Calculations on the (010) surface plane of YTlBr₄ (Cmmm) (20.9 Å film) with HSE06@PBE yield a calculated smallest direct gap of 4.299 eV. Calculations on the (110) surface plane of cubic diamond (C) (13.8 Å film, hydrogen-capped) with HSE06@PBE yield a calculated smallest direct gap of 2.705 eV. When bulk C (Fd-3m) is measured, the smallest direct gap is 7.3 eV (ultraviolet reflectance with Kramers-Kronig analysis). With PBEsol+D3, we obtain for a two-dimensional crystal of Sn₃ZnO₄ (I4mm) (2 layers) a calculated smallest direct gap of 1.996 eV. With HSE06@PBE, we obtain for the (110) surface of LaSO (Cmce) (10.7 Å film) a calculated smallest direct gap of 2.881 eV. Calculations on the (101̄0) surface plane of AlN (13.5 Å film) with revTPSS yield a calculated smallest direct gap of 2.970 eV. In the lab, bulk AlN (2H, P63mc) shows a band gap of 6.2 eV (300 K). With PBE0@PBE, we obtain for the (010) surface of Al3GaP4 (Cm) (5.8 Å film) a calculated smallest direct gap of 2.651 eV. With HSE06@PBE, we obtain for CsI (Fm3̄m) a calculated smallest direct gap of 4.932 eV. As measured, CsI (Pm-3m) has a band gap of 6.2 eV. With HSE06@PBE, we obtain for the (100) surface of SnSi3 (Pmn21) (8.1 Å film, hydrogen-capped) a calculated smallest direct gap of 1.739 eV. Calculations on ordered In₀.₅Ga₀.₅S (R3m) with revPBE+D3(BJ) yield a calculated smallest direct gap of 1.006 eV. Calculations on the (100) surface of Mg3Zn2O5 (C2/m) (13.0 Å film) with DFT (PBE) (remark: doubtful: the gap is so narrow that the bands may be crossed or inverted) yield a calculated smallest direct gap of 0.131 eV. With HSE06@PBE, we obtain for a two-dimensional crystal of CdTeMoO₆ (P4̄2₁m) (2 layers) a calculated smallest direct gap of 4.662 eV. In experiments on bulk CdTeMoO6 (tetragonal, P-421m), the band gap is 3.59 eV. With revPBE, we obtain for Ga₃P₂As (Imm2) a calculated smallest direct gap of 1.325 eV.